| formula | symmetry | case | functional | remark | calculated band gap [eV] | experimental value |
|---|---|---|---|---|---|---|
| ScNi2In | Fm-3m | - | HISS | - | 0.00 | - |
| Ta₂VCN₂ | Cm | in the Ta₂NbCN₂ lattice | hybrid DFT (HSE06) | - | 0.00 | - |
| beta-cristobalite SiO₂ | I4̄2d | -2% [110] uniaxial strain | hybrid DFT (HSE06) | - | 7.75 | unstrained SiO2 (phase not stated): band gap = 9.0 eV (300 K) |
| B3 ZnO | - | - | DFT (r2SCAN) | - | 1.12 | band gap = 3.27 eV (zinc blende) |
| hcp Fe | P63/mmc | - | HISS | - | 0.00 | Fe (Im-3m): band gap = 0 eV (a metal, no gap) |
| Rb₂ZrF₄Cl₂ | C2/m | in the Rb₂TiF₄Cl₂ lattice | DFT (r2SCAN) | - | 5.63 | - |
| Rb2MnSnS4 | I-42m | - | PBEsol+DMFT | - | 2.39 | - |
| WAl₅ | R32 | +3.6% strain along [11̄00], no Poisson relaxation | hybrid DFT (HSE06) | - | 0.00 | - |
| BaSrAg₂Te₂F₂ | P4mm | - | AM05 | - | 1.34 | - |
| V₂Ni | Fmmm | +1% (010) biaxial strain | DFT-PBEsol | - | 0.00 | - |
| VO₂At | Cmcm | - | rVV10 | - | 0.00 | - |
| LaMg6In2 | P4/mmm | on the lattice of SrMg6In2 | DFT-PBEsol | - | 0.00 | - |
| Li₂NaTa₃O₉ | P3̄m1 | - | DD-r2SCANH | - | 4.47 | - |
| CuGeF₆ | P1̄ | -0.5% (001) biaxial strain | GW (G₀W₀@HSE06) | - | 8.60 | - |
| Ag₂Au | I4/mmm | biaxially strained by +3% in the (001) plane, cell otherwise fixed | DFT-PBEsol | - | 0.00 | - |
| Mg3Cu2ZnSi2 | P3m1 | on the lattice of Mg3Ir2ZnSi2 | DFT-PBEsol | - | 0.00 | - |
| AsOF | P1̄ | pressure: 8 GPa | vdW-DF-cx | - | 3.86 | - |
| NaYIn₂Cl₆ | R3 | - | evGW@r2SCAN | - | 6.52 | - |
| Mg₂TiAl | P4/mmm | - | hybrid DFT (HSE06) | - | 0.00 | - |
| Mg2IrPtCu4 | I4/mmm | - | hybrid DFT (HSE06) | - | 0.00 | - |
| Zn₂SnSeS₃ | Cm | - | M06-SX | - | 2.87 | - |
| wulfenite (PbMoO4) | I41/a | at 9 GPa | DFT (r2SCAN) | - | 2.37 | - |
| α-V₂O₅ | Pmmn | - | DFT (LDA) | - | 1.74 | band gap = 2.06 eV (powder, diffuse reflectance) |
| Pb₂Bi₂STe₄ | R3m | - | r2SCAN+rVV10 | - | 0.43 | - |
| InGaBP₃ | P6₃mc | -2% (0001) biaxial strain | DFT-PBEsol | - | 0.00 | - |
| Sn₃TeSe₅ | R3 | -0.75% (0001) biaxial strain | LDA (VWN) | - | 0.21 | - |
| Sr₃YO | Pm3̄m | - | optB88-vdW | - | 0.00 | - |
| CaMgS₂O₈ | P3̄m1 | - | hybrid DFT (HSE06) | - | 7.84 | - |
| MgY2HfO6 | R-3 | - | DFT (r2SCAN) | - | 5.15 | - |
| TiCu2Si | P4/mmm | - | hybrid DFT (HSE06) | doubtful: it relaxed to a cell whose proportions differ from the given one's by over 8% | 0.00 | - |
| PtNiCuAl₃ | P3m1 | - | SOGGA11 | - | 0.00 | - |
| ZnSnS₂ | Pmc2₁ | - | hybrid DFT (HSE06) | doubtful | 0.48 | - |